Calculated properties

revPBE+D3(BJ) gives SiGeO4 (space group C2221) (remark: doubtful: it includes the strain energy of another functional's geometry) a formation energy of -2.1 eV/atom.
PBE predicts that AgCuF4 (0 0 1) (space group P21/c, No. 14) (5.7 Å film) has a surface energy σ of 0.1 J/m².
PBEsol predicts that La substituting for Cd in wurtzite CdO (space group P63mc) (1 in 18) has a computed HOMO-LUMO gap of 0.000 eV.
PET-OMAD-S (machine-learned potential) predicts that 2H-CuScO2 has an atomic volume of 13 Å^3/atom. Experiment gives it a volume of 12.77 Å³/atom (50 K, diffraction).